DFT results

Compound	Symmetry	Method	Aggregate shear modulus [GPa]	Tensile modulus (isotropic) [GPa]	Poisson coefficient ν in the isotropic approximation	Elastic tensor component C11 [GPa]	Elastic tensor component C12 [GPa]	Elastic tensor component C13 [GPa]	measured
Ti2GeC MAX phase	P63/mmc	optB86b-vdW	111	271	0.223	296	81.1	103	-
dicalcium nitride	R-3m	revPBE+D3	17.6	45.8	0.298	104	27.7	6.9	-
hexagonal close-packed thallium	-	vdW-DF3-opt2	6.73	18.9	0.403	38.4	30.2	25.3	shear modulus 2.8 GPa (hexagonal), Young's modulus 8 GPa (hcp), Poisson's ratio 0.45 (α-Tl, hcp), C11 41.9 GPa (α-Tl, hcp), C12 35.4 GPa (alpha, hcp, single crystal, 295 K, adiabatic), C13 29 GPa (single crystal, 300 K)
Al	Fm-3m	DFT-PBE	29.9	79.7	0.331	113	61.3	61.3	shear modulus 27 GPa (291 K), Young's modulus 72 GPa (pure, soft), Poisson's ratio 0.34, C11 108 GPa (fcc), C12 61 GPa (fcc, single crystal, 298 K)
rubidium calcium fluoride	Pm-3m	DFT-PBEsol	28.2	71.8	0.273	115	21.7	21.7	shear modulus 27.28 GPa (perovskite, 298 K, Hill average of measured single-crystal constants, ultrasonic pulse), Poisson's ratio 0.27 (cubic perovskite, 298 K, Hill average of measured single-crystal elastic constants, ultrasonic pulse)
dimolybdenum nitride	I41/amd	PBE+D3	101	275	0.356	588	150	245	Mo2N (fcc, Fm-3m): Young's modulus 401 GPa (film, nanoindentation)
hafnium tin carbide MAX phase	P63/mmc	OFR2	91.4	228	0.248	257	70.1	112	Young's modulus 237 GPa (211 MAX phase)
lithium oxide	Fm-3m	vdW-DF3-opt2	72.8	169	0.162	210	20.4	20.4	Young's modulus 140 GPa (ceramic), C11 202 GPa (300 K, inelastic neutron scattering), C12 21.5 GPa (300 K, inelastic neutron scattering)
C54 TiSi2	Fddd	revPBE	109	258	0.186	301	25.7	81.2	shear modulus 116.9 GPa (single crystal, Hill average of Nakamura's measured elastic constants), Young's modulus 278.1 GPa (single crystal, Hill average of Nakamura's measured elastic constants), Poisson's ratio 0.24
α-quartz-type gallium arsenate	-	revPBE+D3	22.3	56.0	0.255	55.2	22.3	25.0	C11 59.32 GPa (single crystal, Brillouin spectroscopy), C12 21.1 GPa (single crystal, Brillouin spectroscopy)
copper indium telluride	I-42d	r2SCAN+D4	21.9	57.6	0.312	69.3	42.5	41.7	Young's modulus 64 GPa (chalcopyrite, ultrasound), Poisson's ratio 0.313
CuSe3Br	Pmna	HSEsol	12.5	31.6	0.264	75.6	12.7	21.5	-
rubidium titanyl phosphate	Pna21	revPBE	41.8	104	0.249	121	38.1	41.4	-
defect stannite In2HgTe4	-	LAK	14.0	35.6	0.272	39.0	23.7	18.7	C11 43.1 GPa (defect stannite, single crystal, 77 K or room temperature, ultrasonic pulse superposition), C12 25.4 GPa (defect stannite, single crystal, 77 K or room temperature, ultrasonic pulse superposition), C13 21.8 GPa (defect stannite, single crystal, 77 K or room temperature, ultrasonic pulse superposition)
AlO(OH)	Pmn21	BLYP	108	247	0.146	388	67.3	105	shear modulus 145.2 GPa (single crystal, Brillouin scattering)
rock-salt titanium carbide	-	B3LYP	193	465	0.201	502	137	137	shear modulus 187 GPa (single-crystal shear modulus on the glide plane), Young's modulus 430 GPa (rocksalt), Poisson's ratio 0.19 (ceramic, 298 K, hot-pressed, pulse echo overlap), C11 512 GPa (single crystal), C12 113 GPa